DFT results

* rhombohedral AlGaNP in No. 160: TPSS formation enthalpy -0.41 eV per atom
* tetragonal CdLaMg4 in No. 123: PBEsol formation enthalpy -0.08 eV per atom
* tetragonal RuNbSi in No. 129: LDA formation enthalpy -0.57 eV per atom
* tetragonal Sn4CdTe5 in No. 79: r2SCAN formation enthalpy -0.29 eV per atom
* trigonal W3Nb2TaC3 in No. 156: AM05 (remark: doubtful: it includes the strain energy of another functional's geometry) formation enthalpy -0.36 eV per atom
* Rb2TiBr2Cl4 in I4/mmm: PBEsol formation enthalpy -1.81 eV per atom
* trigonal AlInScN3 in No. 156: r2SCAN+rVV10 formation enthalpy -1.18 eV per atom
* monoclinic BiTl2YSe2S2 in No. 10: SevenNet-0 (machine-learned potential) formation enthalpy -0.95 eV per atom
* tetragonal AgScTe2 in No. 113: MS0 formation enthalpy -0.87 eV per atom
* cubic PtWTaTi in No. 216: r2SCAN formation enthalpy -0.41 eV per atom
* orthorhombic BeHg3SeTe3 in No. 25: PBEsol formation enthalpy -0.19 eV per atom
* ZrTa2Mo6 in P-31m: PBEsol formation enthalpy -0.06 eV per atom
* Ni2Cu2Sn in I4mm: r2SCAN formation enthalpy 0.12 eV per atom
* trigonal Al3PtTi2 in No. 156: SevenNet-0 (machine-learned potential) formation enthalpy -0.45 eV per atom
* cubic ordered Zn0.25Cd0.75Se in No. 215: PET-OMAD-S+D3(BJ) (machine-learned potential) formation enthalpy -0.50 eV per atom
* trigonal Pd2SrRaO6 in No. 156: r2SCAN+D3(BJ) formation enthalpy -1.61 eV per atom
* Sn4ZnTe5 in I4: PET-OMat-S (machine-learned potential) formation enthalpy -0.27 eV per atom
* Rb2LaYO4 in P2/m: SCAN (remark: doubtful: it includes the strain energy of another functional's geometry) formation enthalpy -2.97 eV per atom
* AuSbO4 in I-4: optB88-vdW (remark: doubtful: it includes the strain energy of another functional's geometry) formation enthalpy -0.51 eV per atom
* monoclinic SnAu in No. 10: PBEsol formation enthalpy -0.06 eV per atom; vs experiment: SnAu (P63/mmc): formation enthalpy = -30.5 kJ/mol (at 273 K, by metal solution calorimetry)
* monoclinic YSc5N6 in No. 10: MACE-MPA-0 (machine-learned potential) formation enthalpy -1.89 eV per atom
* RbAgGaF6 in C2: LDA formation enthalpy -2.40 eV per atom
* CsRbMg2Sb2 in P4mm: vdW-DF3-opt1 formation enthalpy -0.66 eV per atom
* trigonal Ga2AgAu2 in No. 164: r2SCAN-L formation enthalpy -0.12 eV per atom